Relaxed structures from a DFT study of Ba on Zr's site in Pb2ZrTiO6 (R3m)

They can include metastable forms and reference structures, such as a clean host or a free molecule. Learned potentials proposed many of the starting structures, and made any amorphous part.

A periodic cell (1 Ba, 36 O, 12 Pb, 6 Ti and 5 Zr atoms), relaxed in DD-RSH-CAM with forces of up to 0.13 eV/Å left:
60
Lattice="5.7339 -6.621 -4.7477 -2.867 8.2762 -4.7477 5.7339 6.621 4.7477" pbc="T T T"
O 3.091 0.165 -7.679
Ti 2.722 1.381 -6.303
O 3.634 3.127 -6.243
O 5.823 -1.662 -5.385
O 1.532 5.758 -5.428
O 4.242 0.703 -5.338
O 4.373 5.772 -5.317
O 7.249 5.888 -5.273
O 2.76 3.097 -5.119
Pb 5.785 3.391 -4.627
Zr 5.748 0.064 -4.029
Zr 8.601 4.977 -3.916
Zr 2.884 5.062 -3.933
Ba -0.581 9.556 -3.51
O 4.334 -0.964 -2.999
O 1.335 4.241 -2.976
O 5.799 1.757 -2.922
O 4.415 4.129 -2.902
O 7.28 8.926 -2.897
O 7.258 -0.836 -2.846
O 7.154 4.121 -2.832
O 2.933 6.712 -2.836
O 4.406 8.988 -2.767
O 1.797 9.17 -2.811
Pb 5.445 -2.987 -2.642
Pb 8.479 1.572 -2.451
Pb 0.02 6.211 -2.529
Pb 5.454 6.742 -2.518
Pb 2.939 1.643 -2.352
Ti 2.783 -1.702 -1.562
Ti 8.456 -1.668 -1.62
Ti -0.027 3.209 -1.599
Ti 5.787 3.353 -1.467
Ti 2.842 8.288 -1.489
O 1.504 2.653 -0.752
O 3.083 -0.109 -0.725
O 4.41 2.466 -0.657
O 8.7 0.012 -0.567
O 7.181 2.444 -0.557
O 10.113 2.452 -0.606
O 7.146 7.256 -0.6
O 4.356 7.448 -0.561
O 1.488 7.501 -0.559
O 5.671 4.879 -0.458
O 2.968 9.931 -0.49
O 4.432 12.386 -0.514
Pb 2.805 4.633 -0.181
Pb 5.449 0.206 -0.11
Pb 5.615 9.93 -0.128
Pb 8.587 4.984 -0.036
Zr 5.699 6.596 0.839
Zr 8.624 1.6 0.884
O 8.756 3.38 1.84
O 5.772 8.422 1.807
O 3.083 3.588 1.898
O 7.302 5.715 1.861
O 4.453 10.819 1.861
O 4.322 5.914 2.079
Pb 5.408 3.15 2.162
Pb 5.288 6.379 4.281

A periodic cell (1 Ba, 36 O, 12 Pb, 6 Ti and 5 Zr atoms, charge +2), relaxed in DD-RSH-CAM:
60
Lattice="5.7339 -6.621 -4.7477 -2.867 8.2762 -4.7477 5.7339 6.621 4.7477" pbc="T T T"
O 3.618 0.042 -7.769
O 3.585 2.721 -7.558
Ti 2.908 1.776 -6.151
O 4.501 1.074 -5.425
O 5.593 -1.511 -5.344
O 4.273 5.804 -5.295
O 1.466 5.893 -5.345
O 7.215 5.985 -5.297
O 2.666 3.244 -5.122
Pb 0.05 3.4 -4.823
Pb 5.612 3.452 -4.694
Zr 5.7 0.097 -3.872
Zr 2.91 5.098 -3.868
Ba 0.32 9.684 -3.478
O 4.124 -0.765 -2.905
O 5.945 1.95 -2.944
O 4.243 3.945 -2.945
O 1.146 4.61 -2.906
O 6.873 4.775 -2.891
O 3.938 9.279 -2.938
O 0.154 1.823 -2.848
O 6.801 8.406 -2.829
O 3.788 6.619 -2.726
O 1.419 7.582 -2.661
Pb 5.953 -3.163 -2.561
O 6.984 -0.694 -2.62
Pb 8.463 1.463 -2.629
Pb -0.166 6.258 -2.381
Pb 2.799 1.689 -2.275
Pb 5.837 6.596 -2.2
Ti 2.955 -1.673 -1.567
Ti 8.704 -1.624 -1.521
Ti -0.143 3.188 -1.498
Ti 5.7 3.33 -1.497
Ti 2.93 8.109 -1.375
O 2.564 -0.141 -0.68
O 4.371 2.53 -0.677
O 1.403 2.746 -0.687
O 4.349 12.182 -0.68
O 8.327 0.067 -0.565
O 5.506 5.076 -0.613
O 7.3 7.173 -0.624
O 7.138 2.672 -0.544
O 4.552 7.69 -0.54
O 2.67 9.827 -0.548
O 10.116 2.395 -0.429
Pb 6.02 -0.139 -0.328
O 1.847 7.276 -0.16
Pb 0.181 0.005 -0.057
Pb 2.839 4.78 -0.126
Pb 8.547 4.913 -0.06
Zr 2.898 11.529 0.685
Zr 8.533 1.556 0.865
Zr 5.713 6.651 0.939
O 8.581 3.329 1.847
O 7.125 5.546 1.793
O 2.679 3.75 1.925
O 4.092 6.014 1.932
O 4.304 10.66 1.871
Pb 6.085 3.342 2.135

A periodic cell (1 Ba, 36 O, 12 Pb, 6 Ti and 5 Zr atoms, charge -2), relaxed in DD-RSH-CAM with forces of up to 0.18 eV/Å left:
60
Lattice="5.7339 -6.621 -4.7477 -2.867 8.2762 -4.7477 5.7339 6.621 4.7477" pbc="T T T"
O 1.525 2.626 -7.341
O 4.252 2.465 -6.795
Ti 2.806 1.606 -6.265
O 1.556 5.461 -5.45
Pb 5.946 3.133 -5.355
O 5.595 -1.511 -5.337
Pb 0.265 3.293 -5.061
O 4.346 5.873 -5.148
O 7.219 5.971 -5.075
O 4.038 0.736 -4.853
O 2.685 3.101 -4.769
Zr 5.76 -0.043 -3.99
Zr 2.916 4.989 -3.963
Pb 8.756 1.529 -3.099
Pb 3.056 1.699 -2.994
O 1.096 4.412 -2.979
Pb 5.379 -3.314 -2.725
O 4.504 -1.036 -2.692
O 7.28 -0.741 -2.671
O 7.019 4.245 -2.717
Pb 0.125 6.378 -2.666
O 2.675 6.703 -2.729
O 4.27 9.065 -2.683
O 5.59 1.681 -2.621
O 4.16 4.114 -2.575
Pb 6.006 6.363 -2.63
O 8.465 6.7 -2.618
O 1.598 9.288 -2.44
Ti -0.067 3.276 -1.651
Ti 2.763 -1.758 -1.635
Ti 8.494 -1.665 -1.577
Ti 2.963 8.239 -1.639
Ti 5.843 3.226 -1.548
O 1.467 3.001 -0.843
Pb 5.554 -0.169 -0.715
O 3.314 -0.479 -0.505
O 7.183 2.547 -0.455
Pb 3.088 4.679 -0.54
Pb 8.807 4.827 -0.524
O 5.732 5.025 -0.497
O 10.132 2.578 -0.401
O 7.035 7.537 -0.424
O 1.348 7.614 -0.396
O 4.422 12.368 -0.416
O 8.797 -0.02 -0.341
O 4.509 2.732 -0.292
O 4.111 7.413 -0.31
O 2.899 9.822 -0.239
Ba 2.453 1.427 0.645
Zr 2.922 11.543 0.728
Zr 8.532 1.608 0.813
Zr 5.8 6.559 0.802
Pb 5.383 3.065 1.824
O 8.747 3.376 1.864
O 5.614 8.446 1.898
O 7.278 5.816 2.05
O 3.091 3.522 2.162
O 4.346 5.933 2.178
O 4.178 10.874 2.159
Pb 5.312 6.383 4.182

A periodic cell (36 O, 12 Pb, 6 Ti and 6 Zr atoms), relaxed in HSE06:
60
Lattice="5.7339 -6.621 -4.7477 -2.867 8.2762 -4.7477 5.7339 6.621 4.7477" pbc="T T T"
O 4.184 2.499 -7.631
Ti 2.943 1.648 -6.234
O 5.805 -1.65 -5.319
O 4.296 0.86 -5.292
O 2.844 3.322 -5.343
O 1.408 5.817 -5.289
O 4.322 5.802 -5.332
O 7.168 5.823 -5.303
Pb 5.876 3.289 -4.76
Pb 0.127 3.357 -4.757
Zr 5.727 -0.01 -3.885
Zr 2.969 4.964 -3.884
Zr 8.684 4.968 -3.854
O 4.22 -0.871 -2.867
O 7.287 -0.812 -2.89
O 5.857 1.753 -2.901
O 1.401 4.13 -2.902
O 4.415 4.051 -2.865
O 7.12 4.125 -2.881
O 2.826 6.708 -2.882
O 8.583 6.732 -2.873
O 1.505 9.036 -2.88
O 7.216 9.023 -2.876
O 4.215 9.054 -2.879
Pb 0.26 6.589 -2.466
Pb 5.916 6.681 -2.45
Pb 5.882 -3.355 -2.443
Pb 8.443 1.611 -2.446
Pb 2.813 1.705 -2.412
Ti 2.939 -1.639 -1.481
Ti 8.658 -1.649 -1.484
Ti -0.02 3.304 -1.479
Ti 5.734 3.347 -1.489
Ti 2.937 8.318 -1.48
O 2.848 0.009 -0.577
O 8.602 0.007 -0.585
O 1.459 2.499 -0.591
O 4.338 2.481 -0.567
O 7.182 2.488 -0.586
O 5.78 4.958 -0.575
O 7.197 7.447 -0.574
O 1.463 7.458 -0.582
O 4.307 7.463 -0.564
O 4.305 12.429 -0.583
O 10.095 2.504 -0.521
O 2.854 9.927 -0.549
Pb 0.034 0.019 -0.009
Pb 5.762 0.028 0.003
Pb 2.848 4.982 -0.013
Pb 8.573 4.991 -0.002
Zr 2.906 1.665 0.88
Zr 8.624 1.669 0.877
Zr 5.728 6.658 0.871
O 2.797 3.418 1.868
O 8.563 3.411 1.88
O 4.256 5.704 1.874
O 7.223 5.719 1.851
O 5.822 8.386 1.878
O 4.432 10.713 1.892
Pb 5.867 3.459 2.311

A periodic cell (36 O, 12 Pb, 6 Ti and 6 Zr atoms), relaxed in DD-RSH-CAM with forces of up to 0.13 eV/Å left:
60
Lattice="5.7339 -6.621 -4.7477 -2.867 8.2762 -4.7477 5.7339 6.621 4.7477" pbc="T T T"
O 4.182 2.495 -7.633
Ti 2.952 1.65 -6.237
O 2.848 3.323 -5.353
O 5.814 -1.65 -5.328
O 4.293 0.865 -5.297
O 1.411 5.818 -5.313
O 4.328 5.803 -5.342
O 7.172 5.83 -5.32
Pb 5.905 3.282 -4.754
Pb 5.746 -6.588 -4.734
Pb 0.137 3.371 -4.739
Zr 5.718 -0.011 -3.889
Zr 2.986 4.963 -3.882
Zr 8.691 4.971 -3.85
O 4.212 -0.864 -2.876
O 7.285 -0.809 -2.9
O 5.863 1.752 -2.91
O 1.407 4.141 -2.917
O 4.422 4.055 -2.863
O 7.126 4.125 -2.895
O 2.82 6.711 -2.894
O 8.57 6.737 -2.877
O 1.504 9.041 -2.889
O 7.213 9.032 -2.891
O 4.212 9.056 -2.881
Pb 0.285 6.582 -2.452
Pb 5.862 -3.353 -2.414
Pb 8.42 1.605 -2.432
Pb 2.816 1.704 -2.385
Pb 5.932 6.685 -2.43
Ti 2.936 -1.636 -1.484
Ti 8.653 -1.646 -1.487
Ti -0.028 3.303 -1.481
Ti 5.727 3.352 -1.495
Ti 2.944 8.327 -1.483
O 2.858 0.009 -0.587
O 8.601 0.006 -0.595
O 1.459 2.502 -0.6
O 4.34 2.486 -0.574
O 7.179 2.489 -0.597
O 5.789 4.956 -0.584
O 1.469 7.465 -0.595
O 4.308 7.47 -0.573
O 7.201 7.452 -0.582
O 2.85 9.926 -0.552
O 4.312 12.435 -0.586
O 10.098 2.508 -0.528
Pb 5.749 0.034 0.022
Pb 2.838 4.981 0.007
Pb 8.554 4.991 0.014
Zr 2.897 1.67 0.885
Zr 8.613 1.677 0.879
Zr 5.719 6.671 0.871
O 7.211 5.718 1.845
O 2.806 3.423 1.86
O 8.565 3.419 1.869
O 4.255 5.707 1.866
O 5.822 8.395 1.873
O 4.441 10.723 1.888
Pb 5.846 3.492 2.328
